According to DFT-r2SCAN, La6FePd2 (P2_1/c, no. 14) has a calculated band gap of 0.0 eV.

According to DFT-HSE06, LiDy2CuO2Se2 (P-4m2, no. 115) (remark: 4f levels left out) has a calculated band gap of 2.9 eV.

According to DFT-HSE06, Rb2CuCl2F2 (Immm) has a calculated band gap of 3.6 eV.

According to DFT-HSE06, SbSiSe3 (R-3, no. 148) has a calculated band gap of 1.0 eV.

At the DFT-HSE06 level, Sr2YMoO6 double perovskite shows a calculated band gap of 1.2 eV.

At the DFT-HSE06 level, NiNSe (P21/c) shows a calculated band gap of 0.0 eV.

At the DFT-HSE06 level, Mg2SnO4 (Pbam, no. 55) shows a calculated band gap of 4.7 eV.

According to r²SCAN+rVV10, Rb3Pr2PmS6 (C2/m) (remark: 4f levels left out) has a calculated band gap of 2.5 eV.

At the GW (G0W0@r²SCAN) level, clinopyroxene CaZnGe2O6 (C2/c, no. 15) shows a calculated band gap of 5.3 eV.

According to DFT-HSE06, NaRhF6 (C2/m, no. 12) has a calculated band gap of 1.9 eV.

According to DFT-HSE06, PaTaVO6 (P-31c, no. 163) has a calculated band gap of 2.5 eV.

According to DFT-r2SCAN, U3Co2Ge7 (Cmmm) has a calculated band gap of 0.0 eV.

At the DFT-HSE06 level, Rb2DyBiSe4 (P2/m, no. 10) (remark: 4f levels left out) shows a calculated band gap of 2.4 eV.

According to DFT-r2SCAN, ScAuPb (F-43m, no. 216) has a calculated band gap of 0.1 eV.

According to DFT-HSE06, La6BiAs5 (C2/m, no. 12) has a calculated band gap of 0.0 eV.

According to DFT-HSE06, GdBiO3 (R-3, no. 148) has a calculated band gap of 3.9 eV. In the lab, GdBiO3 (fluorite-type cubic, Fm-3m) shows a band gap of 2.25 eV (powder, UV-Vis diffuse reflectance).

According to DFT-HSE06, Lu2WO6 (P2/c, no. 13) has a calculated band gap of 4.7 eV.

According to r²SCAN+rVV10, K2HgGeSe4 (I-42m, no. 121) has a calculated band gap of 1.8 eV.

At the DFT-HSE06 level, (AsCl4)(AsF6) (P4/n) shows a calculated band gap of 4.9 eV.

According to DFT-HSE06, Pb2NiPuO8 (Cmmm) has a calculated band gap of 2.5 eV.

According to DFT-HSE06, α-Zn2P2O7 has a calculated band gap of 5.9 eV.

At the DFT-HSE06 level, Ca6Sn2NH (Fm-3m) shows a calculated band gap of 1.0 eV.

At the DFT-HSE06 level, Na2VCl5 (C2/m, no. 12) shows a calculated band gap of 3.0 eV.

At the DFT-HSE06 level, Y7NiSe5 (Cmcm, no. 63) shows a calculated band gap of 0.0 eV.

At the DFT-HSE06 level, Cu2O3 (R-3c) shows a calculated band gap of 2.1 eV.

At the DFT-r2SCAN level, ZrNb2Co9 (R-3m, no. 166) shows a calculated band gap of 0.0 eV.

At the r²SCAN+U+rVV10 level, TlSrMnCl5 (C2/c, no. 15) shows a calculated band gap of 4.7 eV.

At the DFT-r2SCAN level, RbTlMo2O8 (P-3m1) shows a calculated band gap of 3.6 eV.

According to DFT-HSE06, RbICl4 (I4/mcm, no. 140) has a calculated band gap of 3.5 eV.

According to DFT-HSE06, C20H22O4 (C2, no. 5) has a calculated band gap of 2.9 eV.

At the DFT-HSE06 level, GaTiSbO6 (P42nm) shows a calculated band gap of 3.4 eV.

At the DFT-r2SCAN level, Sc2NbSi2 (P4/mbm, no. 127) shows a calculated band gap of 0.0 eV.